DFT results

At the AM05 level, Se substituting for P in B4N3P in Amm2 (1 in 8) (remark: doubtful: it includes the strain energy of another functional's geometry) shows an energy of substitution of 3.20 eV. According to DFT-r2SCAN, a neutral Ba vacancy (14-fold site) in Ba4SrGaAl5 in P-6m2 (33-atom cell, from the pure elements) has a formation energy E_f of 1.57 eV. When undoped Ag2SeO3 (P21/c) is measured, the band gap is 3.72 eV (powder, diffuse reflectance). According to DFT-PBEsol, Ga_Se in Ag2SeO3 in P21/c (1 out of 8) has a calculated largest spacing between adjacent energy levels near the Fermi level of 1.272 eV and a calculated HOMO-LUMO energy gap ΔE_HL of 0.043 eV. At the DFT-HSE06 level, the (11-20) surface of CsSrBr3 in R-3 (8.1 Å film) shows a calculated E_gap of 5.37 eV. At the DFT-r2SCAN level, CdNaAs in Pnma (remark: doubtful: the gap is so narrow that the bands may be crossed or inverted) shows a calculated E_gap of 0.09 eV. At the DFT-PBEsol level, a (100)-oriented CoRuSi2 surface in P21 (t_film = 9.1 Å) shows a magnetization M of 0.00 μB/atom. According to DFT-PBEsol, Sb_As^0 (site 2 of 3) in ordered GaP0.25As0.375Sb0.375 in P3m1 (supercell size: 48 atoms, reference: pure elements) has a formation energy E_f of 0.43 eV. At the optB88-vdW level, Ni7Nb2 in C2/m shows a density of states within about 0.4 eV of the Fermi energy of 0.883 states/eV per atom. At the DFT (LDA) level, a neutral Cu interstitial in CaMg2S3 in Immm (30-atom cell, from the pure elements) (remark: doubtful: it includes the strain energy of another functional's geometry) shows a formation energy E_f of 2.53 eV. According to DFT-HSE06, ordered In0.4Al0.6P0.4As0.6 in C2 has a length of lattice vector a of 12.82 Å, a b lattice parameter of 5.761 Å and a unit-cell parameter c of 9.093 Å. According to HISS, the (110) surface of NiMoO4 in Cmcm (9.4 Å film) has an electron affinity of 2.98 eV. According to mBEEF, Al2Pt3Sr in P6/mmm has a density of states within about 0.4 eV of the Fermi energy of 0.287 states/eV per atom. At the DFT-HSE06 level, the (11-20) surface of RbTlS in P3m1 (4.3 Å film) shows an electron affinity of 1.50 eV. According to DFT-r2SCAN, InNiNb4C2 in P-6m2 has a length of lattice vector a of 3.142 Å and a unit-cell parameter c of 13.62 Å. At the rev-vdW-DF2 level, SbAs3Se6 in Pmc21 shows a directional harmonic mean hole mass ⟨1/m_h*⟩⁻¹ of 0.403 m_e and an enthalpy of mixing ΔH_mix from the Pnma end members Sb2Se3 and As2Se3 of 7.703 meV/atom. According to optB88-vdW, Ga5PdSc3 in P-62m (remark: doubtful: it includes the strain energy of another functional's geometry) has an E_f of -0.71 eV atom⁻¹. According to DFT-HSE06, a (11-20)-oriented AuPd2Ba surface in R-3m (t_film = 9.2 Å) has a calculated E_gap of 0.00 eV. According to rev-vdW-DF2, V_Te^0 in Hf3S4Te2 in P-3m1 (supercell size: 36 atoms, reference: pure elements) (remark: doubtful: it includes the strain energy of another functional's geometry) has a formation energy E_f of 3.05 eV. At the DFT-r2SCAN level, a (110)-oriented Ni5Pt surface in P4/mmm (t_film = 10.9 Å) shows a magnetization M of 0.70 μB/atom. According to DFT-PBEsol, a (110)-oriented Cu3Au5 surface in P4/mmm (t_film = 8.0 Å) has an electron work function of 5.07 eV. At the r²SCAN+SOC level, Zr3Ti3Ta2N2 in Fmmm shows a volume of 16.2 Å^3/atom. At the DFT-HSE06 level, a (010)-oriented NiPt3Co4 surface in Immm (t_film = 5.6 Å) (remark: doubtful: the cells may be in different spin or electronic states, so their differences needn't come from the stated change) shows a magnetization M of 1.38 μB/atom. According to PET-OMat-S (machine-learned potential), Ta4Nb2C5 in C2/m has a volume of 12.2 Å^3/atom. According to N12, NbTiO4 in Pmma has a density of states within about 0.4 eV of the Fermi energy of 0.580 states/eV per atom, a spin polarisation near the Fermi level of 14.67 % and a maximum site-projected spin moment of 0.238 μ_B. At the DFT-PBEsol level, the (110) surface of Ni5Si2 in Cccm (10.0 Å film) shows an E_surf of 2.06 J/m². According to DFT-HSE06, a (100)-oriented In2SrI4 surface in C2/m (t_film = 18.2 Å) has an electron affinity of 3.00 eV. According to DFT-r2SCAN, the (100) surface of FeIr2 in C2/m (18.6 Å film) (remark: not the ground state) has a magnetization M of 1.16 μB/atom. According to DFT-HSE06, the (001) surface of AgBO2 in C2/c (3.8 Å film) has a calculated E_gap of 4.38 eV. According to DFT-r2SCAN, NbScO4 in Cmcm has a directional harmonic mean hole mass ⟨1/m_h*⟩⁻¹ of 1.793 m_e and a median energy of optical transitions of 8.095 eV. At the DFT-PBEsol level, a (100)-oriented Ga5Mn2 surface in P4/mbm (t_film = 4.3 Å) shows a magnetization M of 0.52 μB/atom. At the r²SCAN+D3(BJ)+SOC level, V_Rh^0 in Zn2Rh3MgO8 in R-3m (28-atom supercell) shows a density of states within about 0.4 eV of the Fermi energy of 0.525 states/eV per atom. At the HSE12s+SOC level, a (110)-oriented WTaGe2Si2 surface in P4/mmm (t_film = 6.9 Å) shows a calculated E_gap of 0.00 eV.